DFT results

| compound | symmetry | method | remark | result | measured |
|---|---|---|---|---|---|
| Pa8S17Ti | C2/m | DFT-r2SCAN | - | mean Pa Bader volume 19.3 Å^3; mean Ti Bader volume 9.5 Å^3; mean S Bader volume 24.7 Å^3 | - |
| ZrV2Ga2 | I4/mmm | DFT-r2SCAN | - | Drude plasma frequency 3.71 eV; square root of the mean-square Fermi velocity 4.27 ×10⁵ m/s; ρ·λ 16.0 ×10⁻¹⁶ Ω m²; minimum unscreened plasma frequency 3.15 eV; ωp,max 3.96 eV; resistivity–mean free path product along the best axis 13.8 ×10⁻¹⁶ Ω m² | - |
| C10H22MnN4O16P4 | P-1 | r2SCAN+U+rVV10 | - | Curie-Weiss temperature θCW -0.18 K | - |
| RaS2O7 | P-1 | DFT-r2SCAN | - | S 3p electron count per atom (filled states) 1.3; barycentre of the filled part of the S 3p band referenced to the valence band edge Ev -6.17 eV; O 2p electron count per atom (filled states) 4.9; barycentre of the filled part of the O 2p band referenced to the valence band edge Ev -2.80 eV | - |
| CsAgH2I4 | I222 | r2SCAN+SOC | - | spin splitting of the valence band 74 meV; spin-splitting parameter α of the valence band 0.33 eV Å; SOC-induced conduction-band spin splitting 0.00 meV; conduction-band spin-splitting constant α 0.10 eV Å | - |
| GaSSb | Cmc21 | r2SCAN+rVV10 | elastically unstable | elastic tensor component C11 108 GPa; elastic tensor component C12 8.7 GPa; elastic tensor component C13 17.8 GPa; elastic tensor component C22 98.7 GPa; elastic tensor component C23 19.5 GPa; elastic tensor component C33 83.8 GPa | - |
| CuPt2Ta | Pmmn | DFT-r2SCAN | - | elastic tensor component C11 402 GPa; elastic tensor component C12 137 GPa; elastic tensor component C13 201 GPa; elastic tensor component C22 471 GPa; elastic tensor component C23 165 GPa; elastic tensor component C33 414 GPa | - |
| Ti5Ga2Sn | I4/mcm | DFT-r2SCAN | - | cell volume per atom 17.5 A^3/atom | - |
| Hf2InTi | I4/mmm | DFT-r2SCAN | - | In 5p electron count per atom (filled states) 2.6; centroid of the occupied In 5p PDOS (EF = 0) -2.59 eV | - |
| Br4Cl2OsTl2 | C2/m | DFT-HSE06 | - | calculated electronic band gap 1.34 eV | - |
| PdRuTe4 | P21/c | DFT-r2SCAN | - | ⟨ε2^inter⟩ (800–2500 nm) 19 | - |
| Y2ZrIr3 | P-3m1 | DFT-r2SCAN | - | Re εr at 633 nm wavelength -3.7; imaginary part of the dielectric constant at a wavelength of 633 nm 12 | - |
| N5Sr2W2 | C2/m | DFT-r2SCAN | - | shear modulus G 52.8 GPa; modulus of elasticity 137 GPa; Poisson's ratio 0.30; mass density 7.27 g cm⁻³; inverse volume compressibility 102 GPa; universal anisotropy factor AU 1.5 | - |
| AuF3 | R-3c | DFT-r2SCAN | - | energy offset ΔE to the next same-spin valence band 0.00 eV | - |
| C8H8Cl2CoN4S2 | C2/c | r2SCAN+rVV10 | - | size of the S NMR quadrupolar coupling CQ 31.5 MHz; highest S NQR frequency 17.1 MHz; electric field gradient Vzz at Cl 8.06 ×10²¹ V/m²; (Vxx − Vyy)/Vzz at the Cl site 0.45; size of the Cl NMR quadrupolar coupling CQ 15.9 MHz; highest Cl NQR frequency 8.23 MHz | - |
| Sn2GeS4 | Cm | DFT-HSE06 | - | calculated minimum direct energy gap 1.18 eV; calculated electronic band gap Eg with SOC included 0.87 eV; calculated minimum direct band gap with spin-orbit coupling 1.16 eV | - |
| S4Ti5 | I4/m | DFT-r2SCAN | - | Drude plasma frequency 2.30 eV; square root of the mean-square Fermi velocity 1.93 ×10⁵ m/s; ρ·λ 20.1 ×10⁻¹⁶ Ω m²; minimum unscreened plasma frequency 2.18 eV; ωp,max 2.35 eV; resistivity–mean free path product along the best axis 19.6 ×10⁻¹⁶ Ω m² | - |
| Cs2Co(SO4)2·6H2O | P21/c | r2SCAN+U | - | elastic tensor component C46 0.0 GPa | - |
| O14Pu3Rb2Te2 | P-1 | r2SCAN+U | - | dNN(Pu–O) 1.77 Å; dNN(Te–O) 1.86 Å; dNN(Rb–O) 2.88 Å | - |
| LaY4 | I4/m | DFT-r2SCAN | - | Re εr at 633 nm wavelength -5.4; imaginary part of the dielectric constant at a wavelength of 633 nm 17 | - |
| PtSc2Sn | P4/mmm | DFT-r2SCAN | - | 3d-projected local density of states at the Fermi level per eV per scandium atom 0.57; 5d-projected local density of states at the Fermi level per eV per platinum atom 0.19; 5s-projected local density of states at the Fermi level per eV per tin atom 0.033; 5p-projected local density of states at the Fermi level per eV per tin atom 0.17 | - |
| KDyO2 | R-3m | DFT-r2SCAN | - | K 3p electron count per atom (filled states) 6.0; barycentre of the filled part of the K 3p band referenced to the valence band edge Ev -12.21 eV; Dy 5d electron count per atom (filled states) 1.3; barycentre of the filled part of the Dy 5d band referenced to the valence band edge Ev -1.63 eV; O 2p electron count per atom (filled states) 5.0; barycentre of the filled part of the O 2p band referenced to the valence band edge Ev -1.07 eV | - |
| InTe | P-6m2 | GW (G0W0@r2SCAN) | - | calculated minimum direct energy gap 1.26 eV; quasiparticle weight at the valence band maximum 0.77; spectral weight of the quasiparticle peak at the CBM 0.79; calculated electronic band gap Eg with SOC included 1.17 eV; calculated minimum direct band gap with spin-orbit coupling 1.17 eV | InTe (I4/mcm): band gap 0.22 eV (polycrystal, optical absorption) |
| KNa2NpO5 | Immm | DFT-r2SCAN | - | dNN(Np–O) 1.93 Å; dNN(Na–O) 2.29 Å; dNN(K–O) 2.97 Å | - |
| Ag2AuF6 | P21/c | DFT-r2SCAN | - | calculated electronic band gap 0.00 eV | - |
| Bi3Se4 | R-3m | r2SCAN+rVV10 | - | mean Bi Bader volume 25.9 Å^3; mean Se Bader volume 31.4 Å^3 | - |
| O3PdYb | Cmcm | DFT-r2SCAN | - | spin polarization at the Fermi level -100 % | - |
| Ag2Ba2Pt | C2/m | DFT-r2SCAN | - | Drude plasma frequency 2.79 eV; square root of the mean-square Fermi velocity 4.57 ×10⁵ m/s; ρ·λ 30.6 ×10⁻¹⁶ Ω m²; minimum unscreened plasma frequency 2.44 eV; ωp,max 3.30 eV; resistivity–mean free path product along the best axis 22.0 ×10⁻¹⁶ Ω m² | - |
| AgO3P | Pnma | DFT-r2SCAN | - | cell volume per atom 13.9 A^3/atom | AgO3P (P21/c): volume 13.24 Å³/atom (293 K, diffraction) |
| La5Np2S12 | C2/m | r2SCAN+rVV10 | - | E_hull 143 meV per atom; cohesive energy of the solid 5.75 eV/atom; mass density 4.95 g cm⁻³; formation energy per atom including spin-orbit coupling -2.182 eV/atom | - |
| Cu4Sc2Zn3 | C2/m | DFT-r2SCAN | - | mean Sc Bader volume 10.7 Å^3; mean Cu Bader volume 15.8 Å^3; mean Zn Bader volume 15.3 Å^3 | - |
| C16H14N3O4Re | P21 | r2SCAN+rVV10 | - | calculated electronic band gap 1.54 eV | - |